When AgAl3 in P4/mmm is calculated with RPBE+SOC, the density of states within about 0.2 eV of the Fermi level is 0.327 states/eV per atom and the mean Fermi velocity is 10.79 10⁵ m/s. When ZrSiC<sub>2</sub> in P6<sub>3</sub>mc ((10-10) plane strained biaxially by -2%) is calculated with DFT (PBEsol), the energy relative to the unstrained cell is 10.01 meV/atom and the mean in-plane stress, positive in tension is -6.069 GPa. We ran CHGNet 0.3.0 (machine-learned potential) on InGaPSb in Pmm2 ((001) plane strained biaxially by -0.8%) (remark: doubtful: it relaxed to a cell whose proportions differ from the given one's by over 8%; without LO-TO splitting) and found that its highest zone-center phonon is 221 cm-1. We ran DFT (PBEsol) on cubic In<sub>2</sub>Ge<sub>2</sub>O<sub>7</sub> (at a pressure of 6 GPa) and found that its static dielectric constant is 17.4. We ran DFT (PBEsol) on CoAgCu<sub>3</sub> in I4mm ((001) plane strained biaxially by +1.6%, remaining dimensions unchanged) and found that its mean distance to the nearest neighbour is 2.535 Å, its shortest distance from Ag to its first shell of neighbours is 2.650 Å and its longest distance from Ag to its first shell of neighbours is 2.752 Å. We ran PET-OMat-S (machine-learned potential) on HfAlCSi in R3m and found that its lowest optical phonon at the zone centre (negative if imaginary) is 134.6 cm⁻¹. When Cs2YAgF6 in Fm-3m is calculated with r2SCAN meta-GGA, the hole mass (harmonic mean over directions) is 2.650 m_e. We ran r2SCAN meta-GGA on CoSi in Fm-3m and found that its formation energy is 0.32 eV/atom. Measurements on CoSi (FeSi type, P213) find a formation enthalpy of -24 kcal/mol. We ran GLLB-SC on NaBiF6 in Fm-3m (remark: doubtful: the pseudopotential, basis or grid may have caused an error) and found that its hole mass (harmonic mean over directions) is 6.997 m_e. When Al<sub>2</sub>TeSe in Fmmm is calculated with MACE-MPA-0 (machine-learned potential), the lowest optical phonon at the zone centre (negative if imaginary) is -119.1 cm⁻¹. We ran PW91 on VN in Fm-3m and found that its density of states within about 0.2 eV of the Fermi level is 0.832 states/eV per atom and its mean Fermi velocity is 4.429 10⁵ m/s. We ran DFT (PBEsol) on CdHgS<sub>2</sub> in P3m1 and found that its volume is 25.2 Å³/atom. We ran GW (G0W0@PBE) on α-MgCl<sub>2</sub> ((0001) plane strained biaxially by +1%) and found that its computed smallest direct gap is 7.991 eV. In experiments on unstrained MgCl2 (R-3m), the band gap is 9.2 eV. We ran r2SCAN meta-GGA on ZrSiO4 in P21/c and found that its mean distance from the Zr site to its 6 nearest neighbours is 2.092 Å. We ran DFT (PBE) on MnFe<sub>2</sub>CoNi<sub>8</sub> in Pmm2 (+2.4% strain along the [010] axis, no transverse cell relaxation) and found that its computed band gap is 0.00 eV. When NbTiReWS<sub>8</sub> in Pmm2 is calculated with GFN1-xTB (tight binding) (remark: doubtful: it relaxed to a cell whose proportions differ from the given one's by over 8%), the volume is 16.6 Å³/atom. When SrCaNb<sub>2</sub>O<sub>6</sub> in Imm2 is calculated with DFT (PBEsol), the volume is 12.5 Å³/atom. We ran PBE0 on Sr2InNbO6 in Fm-3m (on the lattice of Sr2InVO6) and found that its computed smallest direct gap is 6.383 eV. When Ag<sub>2</sub>SiTe<sub>3</sub> in Cc is calculated with DFT (PBEsol), the volume is 29.3 Å³/atom. We ran DFT (PBEsol) on ZrPtNi<sub>2</sub>Si<sub>4</sub> in Pm (at a pressure of 4 GPa) and found that its longest distance from Ni to its first shell of neighbours is 2.781 Å and its change in volume is -3.228 %. When MgCdZn<sub>4</sub>O<sub>6</sub> in P2/m ((001) plane strained biaxially by +1.6%, remaining dimensions unchanged) is calculated with DFT (PBEsol), the energy relative to the unstrained cell is 5.965 meV/atom and the mean in-plane stress, positive in tension is 5.969 GPa. When cubic BaRuO<sub>3</sub> (at a pressure of 8 GPa) is calculated with DFT (PBEsol), the volume is 12.0 Å³/atom. In the lab, BaRuO3 (R-3m) at ambient pressure shows a volume of 13.78 Å³/atom (diffraction). When Cr<sub>4</sub>N<sub>3</sub> in I4/mmm is calculated with PET-OMat-S (machine-learned potential), the formation energy is -0.41 eV/atom. When NbW<sub>6</sub> in Fmmm is calculated with PET-MAD-S 1.6 (machine-learned potential), the bulk modulus is 213 GPa.